Calculated properties

B1 Mn2 W1 [I4/mcm] was studied in r²SCAN, where its largest atomic moment equals 3.40 μB, its magnetisation equals 0.00 T, its size of the spin polarisation at Fermi level equals 0.0 % and its lead of parallel spins over the best other order equals -223.7 meV per magnetic atom. Experimentally, RbNiF3 (P63/mmc) has a volume of 14.10 Å³/atom (diffraction). Within r²SCAN, cubic perovskite rubidium nickel trifluoride is found to have a volume of 13.5 Å³ per atom. BaRu2Sb2 [I4/mmm] was studied in r2SCAN+rVV10, where its density equals 8.04 g/cm³, its energy above competing phases equals 58 meV/atom, its cohesive energy equals 4.76 eV/atom and its states at Fermi level equals 0.32 per eV per atom. As measured, Ni1 Sc1 Si1 (Pnma) has a volume of 14.81 Å³/atom (diffraction). Within r²SCAN, Ni1 Sc1 Si1 [Imm2] is found to have a volume of 14.8 Å³ per atom. Within r2SCAN+rVV10, Mg2BiI [P-3m1] is found to have a density of 5.18 g/cm³, an energy above competing phases of 44 meV/atom and a cohesive energy of 2.51 eV/atom. Within r2SCAN+U, Li7 Ni3 O10 [C2/m] (remark: the magnetic order is undecided) is found to have a largest atomic moment of 0.40 μB, a magnetisation of 0.07 T and a lead of parallel spins over the best other order of 0.0 meV per magnetic atom. Within r2SCAN+D4, As3 Cl1 Se1 [P31m] is found to have a density of 4.05 g/cm³. perovskite MnVO3 [Pnma] was studied in r²SCAN, where its largest atomic moment equals 3.90 μB, its magnetisation equals 0.00 T and its lead of parallel spins over the best other order equals -1 meV per magnetic atom. Within r²SCAN, ordered Mg0.5Zn0.5Co2 [F-43m] is found to have a volume of 12.7 Å³ per atom. Within r²SCAN, Ba3Si8 [R32] is found to have a formation energy of -0.18 eV per atom. Within GGA-PBE, B4 Ce3 Co11 [P6/mmm] is found to have a density of 8.58 g/cm³, an energy above competing phases of 4 meV/atom, a cohesive energy of 5.56 eV/atom and a states at Fermi level of 0.98 per eV per atom. Within r2SCAN+rVV10, Cs1 H1 S2 V2 [P4/mmm] is found to have a formation energy of -1.13 eV per atom. Within GGA-PBE, Ba1 Rb1 Se4 V1 [P21/m] is found to have a net magnetic moment of 0.00 μB per atom. Pt1 Sn1 Y1 [P-62m] was studied in r²SCAN, where its volume equals 21.7 Å³ per atom. Ir1 Pt1 Rh2 [P-3m1] was studied in r²SCAN, where its formation energy equals 0.00 eV per atom. Within HSE, Br2 I2 Pd1 [Pbam] is found to have a theoretical band gap of 0.12 eV.